Computed values

Task: estimate the r2SCAN+rVV10 result for Pd2Ca3H7 [I4/mmm].
Answer: volume per atom 11 A^3/atom

Q: What does r2SCAN meta-GGA give for Al2Th3C [P4132]?
A: The volume per atom is 23 A^3/atom.

Experimentally, RuSb (Pnma) has a volume of 18.15 Å³/atom (diffraction).
Q: What does r2SCAN meta-GGA give for RuSb [Pnma]?
A: The volume per atom is 18 A^3/atom.

Task: estimate the r2SCAN+rVV10 result for ZnLiNaBr4 [Pna21].
Answer: volume per atom 29 A^3/atom

Q: What does r2SCAN meta-GGA give for AgPtY2 [Pmc21]?
A: The volume per atom is 23 A^3/atom.

As measured, SnS (Pnma) has a volume of 24.54 Å³/atom (diffraction).
Q: What does HSE06+D3 give for tin monosulfide [Pmn21]?
A: The volume per atom is 25 A^3/atom.

Task: estimate the r2SCAN meta-GGA result for ZnMgSi [F-43m].
Answer: volume per atom 19 A^3/atom

Measurements on NiBaS2 (P4/nmm) find a volume of 21.82 Å³/atom (diffraction).
Q: What does r2SCAN meta-GGA give for NiBaS2 [P4/nmm]?
A: The volume per atom is 22 A^3/atom.